Calculations on the rock-salt indium phosphide (110) surface (d_slab = 9.8 Å) with rev-vdW-DF2 yield a specific surface energy of 0.80 J/m². When InP (F-43m) is measured, the surface energy is 0.86 J/m² (single crystal, (110) face, indentation bend fracture).
With WC, we obtain for HfTi2VO8 [P2/m] a largest local magnetic moment (spin contribution) of 0.942 μB.
With RPBE, we obtain for the CoW (11-20) surface [P-6m2, #187] (d_slab = 5.4 Å) a net magnetization of 0.30 μB/atom.
Calculations on CsCl-type rubidium bromide with LDA yield a volume of 31.3 Å³/atom. As measured, RbBr (Fm-3m) has a volume of 40.65 Å³/atom (diffraction).
With r²SCAN, we obtain for neutral Nb on the Si site (site 2 of 2) in NbSi4TaTi2 [Pmmm, #47] (supercell of 32 atoms) a DOS within ~0.4 eV of EF of 0.529 states/eV per atom.
Calculations on lead sulfide [I4/mmm, #139] (with +2.25% equibiaxial strain applied parallel to (001)) with HSE06 yield a computed maximum gap around the Fermi energy of 1.119 eV and a computed E_gap (HOMO-LUMO) of 1.119 eV. Experimentally, unstrained PbS (rock salt) has a band gap of 0.4 eV (end member of PbS-SrS alloy series).
With LDA, we obtain for a (010) film of indium antimonide (thickness ≈ 9 Å) a computed electronic band gap of 0.00 eV.
With PBE, we obtain for the Br4F2Mg3 (100) surface [I4/mmm, #139] (d_slab = 11.8 Å) a mean nearest-neighbour distance of 2.273 angstrom, a slab thickness between the outermost nuclei of 11.60 angstrom and a minimum atomic pair distance r_min of 1.868 angstrom.